{"compound": "uranium tetraboride", "space_group": "P4/mbm, no. 127", "system": "(201)-oriented surface", "method": "r2SCAN+rVV10", "surface energy [J/m2]": 2.51}
{"compound": "Bi1 S6 Sb3", "space_group": "P2_1/m, no. 11", "system": "(10-1)-oriented surface", "method": "HSE06, as a correction to r2SCAN+rVV10", "ionisation energy (IE) of the most stable crystal face calculated with HSE06 [eV]": 5.16, "electron affinity (EA) from the HSE06 hybrid functional [eV]": 3.88}
{"compound": "Mn2Co3Si", "space_group": "P63/mmc", "method": "r2SCAN meta-GGA", "ρ_calc [g/cc]": 7.16, "energy relative to competing phases [meV atom⁻¹]": 120, "atomisation energy per atom [eV per atom]": 4.49, "total DOS at the Fermi energy [per eV per atom]": 0.56}
{"compound": "NbSb3O7", "space_group": "C2221", "method": "r2SCAN meta-GGA", "V/N [Å^3/atom]": 14.8}
{"compound": "bismuth disulfide", "space_group": "C2/m, no. 12", "method": "r2SCAN+D4", "rigidity modulus [GPa]": 19, "E [GPa]": 49}
{"compound": "4H-carborundum", "space_group": "P6_3mc, no. 186", "method": "r2SCAN meta-GGA", "calculated bandgap [eV]": 2.60, "observed": "band gap = 3.2 eV (4H, 300 K)"}
{"compound": "La4 Li1 O8 Rh1", "space_group": "Cmmm, no. 65", "method": "r2SCAN meta-GGA", "V/N [Å^3/atom]": 14.7}
{"compound": "V6Fe7", "space_group": "R-3m", "system": "(0001) surface", "method": "r2SCAN meta-GGA", "surface energy [J/m2]": 2.58}
{"compound": "Ca3 Mg1 O1", "space_group": "Pm-3m, no. 221", "method": "r2SCAN+rVV10", "bulk modulus [GPa]": 45}
{"compound": "Be2 Ga1 Ru2", "space_group": "P4/mbm, no. 127", "system": "(100)-oriented surface", "method": "RPA, on RPBE's structures", "RPA adsorption energy of CO [eV]": -1.82}
{"compound": "FeSbS", "space_group": "P21/c", "method": "r2SCAN+rVV10", "bulk modulus [GPa]": 134}
{"compound": "Be1 O7 Si2 Sr2", "space_group": "P-42_1m, no. 113", "system": "(110)-oriented surface", "method": "r2SCAN meta-GGA", "surface energy [J/m2]": 1.19}
{"compound": "wurtz-stannite Li2CdSnS4", "method": "r2SCAN meta-GGA", "V/N [Å^3/atom]": 22.8, "observed": "volume = 22.48 Å³/atom (296 K, diffraction)"}
{"compound": "Gd1 In5 Rh1", "space_group": "P4/mmm, no. 123", "method": "r2SCAN meta-GGA", "rigidity modulus [GPa]": 41, "E [GPa]": 105}
{"compound": "Cd1 Hg1 Mg2 S4", "space_group": "Pc, no. 7", "method": "HSE06 hybrid DFT", "calculated bandgap [eV]": 2.82}
{"compound": "Ge2 Mg5 Sr1", "space_group": "Immm, no. 71", "method": "r2SCAN meta-GGA", "rigidity modulus [GPa]": 36, "E [GPa]": 86}
{"compound": "In2 O6 Sn1 Zn1", "space_group": "R3, no. 146", "method": "r2SCAN+rVV10", "rigidity modulus [GPa]": 71, "E [GPa]": 188}
{"compound": "Ge1 Hf1 Ru1", "space_group": "P-62m, no. 189", "method": "r2SCAN meta-GGA", "formation enthalpy [eV per atom]": -0.79}
{"compound": "palmierite-type Ba3Nb2O8", "space_group": "R-3m", "method": "DD-RSH-CAM with spin-orbit coupling", "offset of the lowest direct gap above the band gap calculated with DD-RSH-CAM [eV]": 0.06}
{"compound": "Zr5Ga3C", "space_group": "P63/mcm", "system": "(21-30) surface", "method": "r2SCAN meta-GGA", "work function φ [eV]": 4.49}
{"compound": "Ir2 Nb1 Ti1", "space_group": "P4/mmm, no. 123", "method": "r2SCAN meta-GGA", "ρ_calc [g/cc]": 14.13, "energy relative to competing phases [meV atom⁻¹]": 95, "atomisation energy per atom [eV per atom]": 7.05, "total DOS at the Fermi energy [per eV per atom]": 0.82}
{"compound": "Cl1 Ho1 O3 Te1", "space_group": "Pnma, no. 62", "method": "r2SCAN+rVV10", "formation enthalpy [eV per atom]": -2.41}
{"compound": "ternary skutterudite Rh2Ge3S3", "method": "r2SCAN meta-GGA", "total magnetic moment per atom [μB per atom]": 0.00}
{"compound": "CoCu3Ga6", "space_group": "P3m1", "system": "(0001) surface", "method": "r2SCAN meta-GGA", "remark": "on the first side of (0001), next to Ga", "NH3 dissociation barrier starting from the gas-phase molecule at the r2SCAN level [eV]": 0.17, "E_a(NH3* dissociation, r2SCAN) [eV]": 1.16, "energy of the NH3 dissociation transition state with the r2SCAN functional [eV]": 0.171, "adsorption energy ΔE_ads of NH3 dissociated into neighboring fragments, calculated with r2SCAN [eV]": -0.63}